Calculated properties

monoclinic ZrTiN₂O in Cm (+1.6% uniaxial strain along [100], other dimensions held) was studied in PBEsol, where its mean NN distance equals 2.042 angstrom, its minimum first-shell coordination distance d_min of Zr equals 2.092 angstrom and its distance from zirconium to the furthest atom in its first coordination sphere equals 2.541 angstrom. trigonal Li₂ThN₂ in P3̄ (at 6 GPa) was studied in r2SCAN (remark: without LO-TO splitting), where its top zone-centre optical mode equals 602 cm^-1. A 2D form of TiSnS₄ (on the lattice of ZrSnS4) was studied in HSE06, where its electron affinity equals 6.15 eV. Within rev-vdW-DF2, CdTeMoO6 in P-421m is found to have an E_f of -1.67 eV per atom. orthorhombic HfSnTe₄ in Imma was studied in r2SCAN, where its atomic volume equals 33.4 Å³/atom. monoclinic AuCu₇O₄ in P2/m was studied in MACE-MPA-0+D3(BJ) (machine-learned potential), where its atomic volume equals 13.2 Å³/atom. Within PBEsol, tetragonal CuZn₂GaS₄ in I4̄2m (-0.75% uniaxial strain along [001]) (remark: without LO-TO splitting) is found to have a top zone-centre optical mode of 351 cm^-1. Within PBE, Nb3V3As2 in R32 is found to have an elastic stiffness constant C44 of 98.53 GPa, a Poisson's ratio ν_H in the Hill approximation of 0.291, a longitudinal acoustic velocity (polycrystalline average) of 6.160 km s⁻¹, a speed of sound (shear waves, polycrystal) of 3.343 km s⁻¹ and a Debye temperature from elastic constants of 447.1 K. Within PBEsol, ZrTaSi2 in Pmc21 is found to have an E_f of -0.73 eV per atom. A sheet of MgZnPI (+2% uniaxial strain in its plane, at right angles to a shortest lattice vector) was studied in PW91 (remark: doubtful), where its ionization potential equals 3.13 eV. ZrTi2MoN4 in R3m was studied in PW91, where its calculated bandgap energy equals 0.00 eV. Within PBEsol, hexagonal ordered Ta₀.₂Nb₀.₈P in P6̄m2 is found to have an E_f of -1.08 eV per atom. CsCl-type SiRu in Pm-3m (+1.6% biaxial strain in the (001) plane) was studied in PBEsol, where its calculated bandgap energy equals 0.00 eV. When unstrained SiRu (P213) is measured, the band gap is 0.26 eV (electrical transport). Within rev-vdW-DF2, 1T-platinum disulfide (-3.6% biaxial strain in the (0001) plane, other dimensions held) is found to have a calculated minimum direct band gap of 0.604 eV. Within r²SCAN+rVV10, Sn2SSe in Pmm2 (-1.5% uniaxial strain along [010]) is found to have an atomic volume of 25.5 Å³/atom. w-indium nitride was studied in MS2, where its atomic volume equals 15.5 Å³/atom. As measured, it has a volume of 15.39 Å³/atom (diffraction). Within LDA, rock-salt AgCl in Fm-3m (-0.75% uniaxial strain along [110]) is found to have an atomic volume of 19.4 Å³/atom. Experiment gives unstrained AgCl (Fm-3m) a volume of 21.33 Å³/atom (diffraction). tetragonal Sr₄Bi₂O in I4/mmm was studied in MACE-MPA-0 (machine-learned potential), where its atomic volume equals 32.0 Å³/atom. Within PET-MAD-S 1.6 (machine-learned potential), hexagonal rubidium graphite (RbC₈) in P6/mmm (-1% biaxial strain in the (0001) plane) is found to have a strain energy per atom of 4.626 meV atom⁻¹ and a mean in-plane normal stress in the tension-positive convention of -5.681 GPa. Within BLYP, trigonal CaZnO₂ in P3m1 is found to have a B_0 of 85 GPa. orthorhombic indium tantalate (InTaO₄) in Cmmm (-1% biaxial strain in the (100) plane) was studied in PBE, where its lowest ω_opt(Γ) (< 0 if imaginary) equals 59.49 cm^-1, its orientationally averaged electronic relative permittivity ε_r,∞ equals 4.993 and its orientationally averaged refractive index in the long-wavelength limit equals 2.235. hexagonal-diamond germanium (+3.6% biaxial strain in the (10-10) plane) was studied in PBEsol, where its c-axis lattice parameter equals 6.834 angstrom, its ρ equals 4.995 g/cc, its mean NN distance equals 2.471 angstrom, its minimum first-shell coordination distance d_min of Ge equals 2.471 angstrom, its distance from germanium to the furthest atom in its first coordination sphere equals 2.542 angstrom and its ε_zz (z normal to the (101̄0) plane) equals -1.485 %. In experiments on Ge (P63/mmc), a = 3.986, c = 6.577 Å (nanostructure, synchrotron X-ray diffraction). In experiments on unstrained Ge (phase not stated), the density is 5.33 g/cm³ (77 K). tetragonal lead bromide (PbBr₂) in P4₂/mnm (+0.5% biaxial strain in the (001) plane) was studied in PBEsol, where its ε_zz (z normal to the (001) plane) equals -0.641 %. Within LDA, a sheet of HfPtSe2Te2 (+1.5% biaxial strain in its plane) is found to have a calculated minimum direct band gap of 0.693 eV.